MgGeO3 (C2/m) was studied in rigid-ion Morse (force field), where its volume equals 11.1 Å³/atom. In experiments on MgGeO3 (C2/c), the volume is 10.88 Å³/atom (293 K, diffraction).